formula	symmetry	case	method	remark	result	experiment
GaAl3Sb4	R3m	-	DFT-HSE06	-	calculated direct band gap 1.32 eV; calculated band gap including spin-orbit coupling 1.10 eV	-
WB6O12	R-3	-	DFT-r2SCAN	-	G-modulus 27 GPa; Young's modulus 67 GPa	-
RuBiS	Pc	-	DFT-r2SCAN	-	ΔEf -0.28 eV atom⁻¹	-
UNi4As2	P42/mnm	no spin	DFT-r2SCAN	-	ΔEf -0.41 eV atom⁻¹	-
Nd3Si6N11	P-42_1m	-	DFT-r2SCAN	-	mass per unit volume 5.00 g/cc; formation energy ΔEcp relative to the most competing phases 69 meV atom⁻¹	-
TiMgN2	Fd-3m	-	DFT-r2SCAN	-	electronic contribution to the dielectric constant from r2SCAN 11.26	-
Co3Fe4V	R-3m	-	DFT-r2SCAN	-	cell volume per atom 11.7 A^3/atom	-
Ba5Nb3O13	P63/m	(10-11) surface, on: anion	DFT-r2SCAN	-	anion-site hydrogen adsorption energy ΔE_ads -2.69 eV	-
Au15Pd2Sr2	R-3m	(21-31) surface	DFT-r2SCAN	-	specific surface energy 0.95 J/m2	-
WO3	P6_3cm	-	PBE0	-	cell volume per atom 15.0 A^3/atom	WO3 (P21/c): volume = 13.22 Å³/atom (diffraction)
TcZr3Y11NaO24	P1	-	DFT-r2SCAN	-	calculated bandgap 1.25 eV	-
KBa2O5As	I4/mcm	-	an estimate of Ce³⁺'s light (r2SCAN+U ΔSCF and a learned potential's force constants)	in a strongly distorted host	estimated Stokes shift of the Ce³⁺ emission 1.08 eV; estimated bandwidth of each component of the Ce³⁺ emission doublet at room temperature 412 meV	-